We ran HSE06 on SiC (#156) and found that its computed Eg is 1.52 eV. Experiment gives SiC (4H, P63mc) a band gap of 3.26 eV (below 5 K).
When SnSiO4 (R-3m) (at 4 GPa) is calculated with r2SCAN, the length of lattice vector a is 5.680 Å, the cell parameter along the c axis is 27.79 Å, the calculated density is 2.705 g/cm3, the ⟨dNN⟩ is 1.665 Å, the min. O–1NN distance is 1.591 Å and the maximum distance from O to its first-shell neighbors is 1.887 Å.
We ran LDA on Hf2Nb3N5 (I4/mmm) and found that its computed Eg is 0.00 eV.
When SrLa2Cu2O6 (I4/mmm) is calculated with revTPSS (remark: doubtful: it includes the strain energy of another functional's geometry), the E_f is -2.28 eV atom⁻¹.
When ScCrInC (#187) (in the ScNbInC lattice) is calculated with PBE, the net spin moment is 0.46 μ_B/atom.
When B2 RuAl (#221) is calculated with r²SCAN+rVV10, the elastic constant C44 is 140.8 GPa, the Poisson's ratio from the Hill-averaged bulk and shear moduli is 0.275, the longitudinal wave velocity of the polycrystalline aggregate is 6.963 km/s, the transverse sound velocity vt of the polycrystalline aggregate is 3.877 km/s and the elastic Debye temperature θD is 543.6 K. In the lab, it shows a Poisson's ratio of 0.28 (polycrystal, experimental column of Table 8).
When Ba2TiSnO6 (#123) (uniaxial strain ε = +2% along [001]) is calculated with PBE, the length of lattice vector a is 5.765 Å, the cell parameter along the c axis is 4.202 Å, the calculated density is 6.387 g/cm3, the ⟨dNN⟩ is 2.197 Å, the min. Ba–1NN distance is 2.883 Å and the maximum distance from Ba to its first-shell neighbors is 2.928 Å.
We ran rev-vdW-DF2 on ordered W0.5Mo0.5Se0.5Te1.5 (#156) and found that its lowest zone-center optical phonon frequency (negative if imaginary) is 24.26 cm^-1.
When Nb3Rh (Pm-3n) (+1.5% uniaxial strain along [110]) is calculated with PBE, the V/N is 17.3 A^3/atom. As measured, unstrained Nb3Rh (Pm-3n) has a volume of 16.73 Å³/atom (diffraction).
When TiNbVN3 (#187) (ordering with P-6m2 symmetry, 0% of pairs unlike) is calculated with MS2 (remark: doubtful: it includes the strain energy of another functional's geometry), the energy relative to the ordered P3m1 structure is 5.058 meV per atom.
When rhombohedral In2O3 (-0.8% equibiaxial strain in (0001)) is calculated with PBE+D3, the computed minimum direct energy gap is 1.228 eV. In the lab, unstrained In2O3 (bixbyite, Ia-3) shows a band gap of 2.9 eV.
We ran SevenNet-0 (machine-learned potential) on W3VSi5 (#44) and found that its lowest zone-center optical phonon frequency (negative if imaginary) is 57.71 cm^-1.